Crystal	Space group	Method	Result	measured
Hf4ZrN4	I4/m	DFT-r2SCAN	DOS at EF with SOC 0.41 per eV per atom; spin-orbit-corrected cohesive energy E_coh 7.15 eV atom⁻¹	-
adamite (Zn₂(AsO₄)(OH))	-	DFT-r2SCAN	V/N 12 Å³ per atom	volume = 12.06 Å³/atom (diffraction)
tetragonal Hf₂TiRu	P4/mmm, no. 123	DFT-r2SCAN	mean atoms-in-molecules (AIM) charge on Hf 0.81 e; mean atoms-in-molecules (AIM) charge on Ti 0.21 e; mean atoms-in-molecules (AIM) charge on Ru -1.83 e	-
orthorhombic SrNi₄P₂	Cmmm, no. 65	DFT-r2SCAN	product of resistivity and electron mean free path along the least favourable axis 18.2 ×10⁻¹⁶ Ω m²	-